Calculated properties

GGA-PBEsol predicts that AuSbAs2 (No. 122) has a cell volume per atom of 27 Å3/atom.
SevenNet-l3i5+D3(BJ) (machine-learned potential) predicts that Sr2LaTaO6 (R-3) has a cell volume per atom of 15 Å3/atom.
r2SCAN meta-GGA gives InGa3N3As (No. 8) a cell volume per atom of 15 Å3/atom.
GGA-PBEsol predicts that Sc3Au2Rh (No. 123) has a cell volume per atom of 18 Å3/atom.
r2SCAN meta-GGA predicts that Ba2SbO6 (No. 225) has a cell volume per atom of 16 Å3/atom.
DFT-LDA predicts that Na3As-type Li3P has a cell volume per atom of 14 Å3/atom. When it is measured, the volume is 14.63 Å³/atom (167 K, diffraction).
DFT-LDA gives Si (Ia-3) (at 3 GPa) a cell volume per atom of 17 Å3/atom. Experimentally, Si (Ia-3) at ambient pressure has a volume of 18.26 Å³/atom (diffraction).
DFT-LDA gives PtNiGeSi (Pmm2) (at 7.5 GPa) a cell volume per atom of 13 Å3/atom.
r2SCAN meta-GGA gives Hf4InAl (No. 187) a cell volume per atom of 21 Å3/atom.
TPSS predicts that Zn4S3Se (P3m1) has a cell volume per atom of 21 Å3/atom.
PET-MAD-S 1.6 (machine-learned potential) predicts that SiGe7 (P-4m2) (at 8 GPa) has a cell volume per atom of 21 Å3/atom.
vdW-DF3-opt2 predicts that BSi2As (No. 122) (at 3 GPa) has a cell volume per atom of 16 Å3/atom.